Computed values

AlCuBr4 [P-42c], tin substitutional on aluminum, 1 in 4
functional: DFT-HSE06
theoretical maximum bandgap in the neighbourhood of the Fermi energy: 2.698 eV
theoretical energy gap between occupied and unoccupied states: 0.000 eV
experiment: undoped AlCuBr4 (P-42c): optical gap = 4.39 eV (powder, diffuse reflectance onset)

ordered CuAlS1.5Te0.5 [C2], iodine substitutional on sulfur (site 1 of 2), 1 in 12
functional: DFT-HSE06
theoretical maximum bandgap in the neighbourhood of the Fermi energy: 1.204 eV
theoretical energy gap between occupied and unoccupied states: 0.000 eV

ordered Rb0.5K0.5MgH3 [P4/mmm]
functional: evGW0@r²SCAN
theoretical maximum bandgap in the neighbourhood of the Fermi energy: 5.072 eV
theoretical energy gap between occupied and unoccupied states: 5.072 eV

In6P2As3Sb [C2], Se substituting for P (site 1 of 2), 1 in 6
functional: MVS
theoretical maximum bandgap in the neighbourhood of the Fermi energy: 1.132 eV
theoretical energy gap between occupied and unoccupied states: 0.000 eV

zinc-blende HgSe, tin substitutional on selenium, 6.25% Sn
functional: DFT-HSE06
remark: doubtful: a hybrid seldom loses a moment, so this one has probably kept a false state from its start
theoretical maximum bandgap in the neighbourhood of the Fermi energy: 0.237 eV
theoretical energy gap between occupied and unoccupied states: 0.000 eV
net μ_spin per cell: 0.000 μ_B
max. atomic spin moment m_s: 0.000 μ_B
experiment: undoped HgSe (F-43m): band gap = 0.0 eV (zero-gap material)

Ga7P4AsSb2 [Cm], neutral gallium vacancy defect (site 2 of 7), 28-atom cell
functional: rMS-RPBEl
theoretical maximum bandgap in the neighbourhood of the Fermi energy: 0.632 eV
theoretical energy gap between occupied and unoccupied states: 0.000 eV

ordered In0.625Ga0.25Al0.125N [P3m1]
functional: DSH
theoretical maximum bandgap in the neighbourhood of the Fermi energy: 1.371 eV
theoretical energy gap between occupied and unoccupied states: 1.371 eV

α-quartz SiO2 [P3221]
functional: M06-SX
theoretical maximum bandgap in the neighbourhood of the Fermi energy: 8.146 eV
theoretical energy gap between occupied and unoccupied states: 8.146 eV
experiment: band gap = 9.0 eV (quartz, approximate)

Ga5AlN5P [Cm], C substituting for N (site 4 of 5), 6.67% C
functional: DFT-HSE06
theoretical maximum bandgap in the neighbourhood of the Fermi energy: 0.632 eV
theoretical energy gap between occupied and unoccupied states: 0.000 eV

AlYO3 [R-3c], neutral aluminum-on-yttrium antisite defect, 40-atom cell
functional: revTPSS
theoretical maximum bandgap in the neighbourhood of the Fermi energy: 4.980 eV
theoretical energy gap between occupied and unoccupied states: 4.980 eV

ordered In0.25Al0.75P0.5As0.5 [Amm2], neutral arsenic vacancy defect (next to 2 Al and 2 In), 32-atom cell
functional: DD-RSH-CAM
remark: doubtful: the moment doesn't fit the electron count, so bands are partly filled on this k-mesh
theoretical maximum bandgap in the neighbourhood of the Fermi energy: 1.103 eV
theoretical energy gap between occupied and unoccupied states: 0.000 eV
net μ_spin per cell: 0.749 μ_B
max. atomic spin moment m_s: 0.071 μ_B

NiBaO3 [P63mc], copper substitutional on nickel, 1 in 6
functional: DFT-PBEsol
theoretical maximum bandgap in the neighbourhood of the Fermi energy: 0.549 eV
theoretical energy gap between occupied and unoccupied states: 0.000 eV